Calculated properties

SrFCl [P63/mmc], (11-20) surface, 6.2 Å film by DFT-PBEsol => VBM depth below vacuum 6.20 eV
wurtzite AlAs [P63mc], (10-10) surface, 6.9 Å film by HSE06@PBE => VBM depth below vacuum 5.80 eV [experimental value: AlAs (F-43m): ionisation energy 6 eV]
WSeTe, sheet by DFT-PBEsol (remark: doubtful) => VBM depth below vacuum 5.33 eV
rhombohedral GeBi2S2Te2 [R-3m], (10-11) facet, 10.6 Å film by DFT-PBE => VBM depth below vacuum 4.68 eV
SnSi2Ge3 [P3m1], (11-20) surface, 8.2 Å film, hydrogen-capped by DFT-PBE => VBM depth below vacuum 4.59 eV
tetragonal LuNaO2 [I41/amd], (001) facet, 10.1 Å film by PBE0@PBE => VBM depth below vacuum 6.14 eV
monoclinic ordered In0.6Ga0.4As [Cm], (11-20) facet, 6.3 Å film by DFT (r2SCAN) => VBM depth below vacuum 5.19 eV
orthorhombic In3AsSb2 [Imm2], (010) facet, 20.3 Å film by DFT-PBEsol => VBM depth below vacuum 4.57 eV
rhombohedral AlGa2In2P5 [R3m], (11-20) facet, 4.0 Å film by DFT (r2SCAN) => VBM depth below vacuum 5.85 eV
orthorhombic Na2Ag2OTe [Cmm2], (100) facet, 16.3 Å film by DFT-PBE => VBM depth below vacuum 4.23 eV
HgTe [F-43m], (110) surface, 14.0 Å film by DFT-PBE => VBM depth below vacuum 4.79 eV [experimental value: HgTe (F-43m): ionisation energy 5.5 eV (photoelectric threshold)]
trigonal lithium hexafluorostannate (Li2SnF6) [P-31m], (10-10) facet, 17.5 Å film by RPBE => VBM depth below vacuum 8.44 eV
ordered Al0.5Ga0.5Te, sheet by DFT-PBEsol => VBM depth below vacuum 4.97 eV
β-lithium gallate, (100) facet, 5.4 Å film by DFT-PBEsol => VBM depth below vacuum 5.96 eV
CaAl2Si2, (11-20) film, about 8 Å thick by DFT-PBEsol => VBM depth below vacuum 3.76 eV
monoclinic Ga4InAlAs6 [Cm], (010) facet, 6.1 Å film by DFT-PBEsol => VBM depth below vacuum 5.19 eV
orthorhombic AlGa2NP2 [Imm2], (100) facet, 5.5 Å film by PBE0@PBE => VBM depth below vacuum 5.94 eV
corundum-type In2O3 [R-3c], (0001) surface, 9.7 Å film by PW91 => VBM depth below vacuum 6.59 eV [experimental value: In2O3 (Ia-3): ionisation energy 8.15 eV]
tetragonal Zn5S2Se2Te [I-4m2], (100) facet, 6.1 Å film by DFT-PBE => VBM depth below vacuum 5.22 eV
trigonal Zn2MgS2Se [P3m1], (11-20) facet, 7.9 Å film by DFT-PBEsol => VBM depth below vacuum 6.11 eV
rock-salt PbSe [Fm-3m], (001) surface, 12.5 Å film by hybrid DFT (HSE06) => VBM depth below vacuum 4.84 eV
rhombohedral AlInCu2O4 [R-3m], (11-20) facet, 7.7 Å film by DFT (r2SCAN) => VBM depth below vacuum 4.48 eV
zirconia (ZrO2), (100) film, about 10 Å thick, with S for the outermost O by HSE06@PBE => VBM depth below vacuum 7.20 eV
monoclinic ordered WS1.25Se0.75 [Cm], sheet, 1 layer by PBE+D3(BJ) (remark: doubtful) => VBM depth below vacuum 5.15 eV
ilmenite-type magnesium titanate, (0001) facet, 13.9 Å film by r2SCAN+rVV10 => VBM depth below vacuum 6.01 eV
tetragonal tin(IV) fluoride (SnF4) [I4/mmm], sheet, 3 layers by r2SCAN+D3(BJ) => VBM depth below vacuum 11.33 eV
tetragonal ordered Hf0.5Ti0.5O2 [I-4m2], (100) facet, 5.8 Å film by DFT-PBE => VBM depth below vacuum 6.59 eV
molybdenum disulfide (MoS2), neutral sulfur antisite on the molybdenum site in a sheet, under -2.4% of biaxial strain in its plane, 36-atom cell by DFT-PBE => VBM depth below vacuum 5.42 eV
rutile titanium dioxide, (001) facet, 7.4 Å film by WC => VBM depth below vacuum 5.60 eV [experimental value: ionisation energy 7.57 eV (single crystal, (001) face, UPS work function plus XPS valence-band edge)]
wolframite-type zinc tungstate, (010) facet, 5.8 Å film by DFT-PBE => VBM depth below vacuum 7.37 eV
tetragonal BiCaS2F [P4/nmm], sheet, 1 layer by r2SCAN+D3(BJ)-ATM => VBM depth below vacuum 5.02 eV
rhombohedral ordered In0.5Ga0.5Se [R3m], sheet, 4 layers by r2SCAN+D3(BJ) (remark: doubtful) => VBM depth below vacuum 5.90 eV